DFT results

DFT-r2SCAN gives tetragonal SmNi2Si2 in I4/mmm an atomic volume of 15 Å3/atom. In the lab, it shows a volume of 15.30 Å³/atom (diffraction).

r2SCAN+rVV10 gives monoclinic MgZnP2Se6 in P21 a K0 of 30 GPa.